First-principles data

Calculations on Cs<sub>2</sub>CrO<sub>4</sub> (P-3m1) with r²SCAN+U yield a volumetric mass density of 4.08 g/cc. When Cs2CrO4 (orthorhombic, Pnma) is measured, the density is 4.237 g/cm³ (298 K). Calculations on AcAl<sub>2</sub> (Imma) with r²SCAN yield a magnetic moment per atom of 0.0 μB per atom. Calculations on CaMgSnS4 (Pmc21) with r²SCAN+rVV10 yield a volume of 20 A^3/atom. Calculations on HfTaCuAl<sub>3</sub> (R3m) with r²SCAN yield a magnetic moment per atom of 0.0 μB per atom. Calculations on Ca3Al2As2P2 (C2/c) with r²SCAN yield an enthalpy of formation of -1.2 eV/atom. With an estimate of Ce³⁺'s light (r²SCAN+U ΔSCF and a learned potential's force constants), we obtain for Ba<sub>2</sub>Ca<sub>3</sub>Si<sub>2</sub>N<sub>6</sub> (C2/m) an estimated Stokes shift of the Ce³⁺ emission of 0.28 eV and an estimated FWHM of each of the two Ce³⁺ emission bands at room temperature of 220 meV. Calculations on GeSiO4 (C2) with r²SCAN yield a volumetric mass density of 3.48 g/cc, a signed distance to the hull of all other phases (positive above) of 35 meV/atom and an E<sub>coh</sub> per atom of 5.70 eV/atom. With r²SCAN, harmonic, we obtain for LuHf<sub>2</sub>ZrN<sub>5</sub> (Cmcm) a min. optical phonon freq. at Γ (DFT-r2SCAN, neg. if imag.) of 50 cm^-1, a highest optical phonon frequency at the Gamma point calculated with r2SCAN without LO/TO splitting of 759 cm^-1, a r2SCAN frequency of the softest cell-doubling mode (imaginary shown as negative) of 32 cm^-1, a r2SCAN imaginary soft-mode frequency (most negative value, 0 if none) of 0 cm^-1, a maximum phonon wavenumber at the r2SCAN level of 759 cm^-1 and a ⟨ω<sub>ph</sub>⟩ (r2SCAN) of 350 cm^-1. Calculations on Rb<sub>5</sub>AgP<sub>2</sub> (P6<sub>3</sub>/mmc) with r²SCAN+rVV10 yield an enthalpy of formation of -0.4 eV/atom. Calculations on Zr<sub>3</sub>GaC<sub>2</sub>Sb (R3m) with GGA-PBEsol yield a modulus of rigidity (G) of 78 GPa and an E of 197 GPa. With vdW-DF-cx, we obtain for Cs<sub>3</sub>TaP<sub>8</sub> (I4/mcm) a volumetric mass density of 3.56 g/cc and a signed distance to the hull of all other phases (positive above) of 191 meV/atom. Calculations on the Co<sub>5</sub>Ni<sub>7</sub>(061) surface (Cmmm) with r²SCAN yield a meta-GGA (r2SCAN) adsorption energy for *O of -0.35 eV.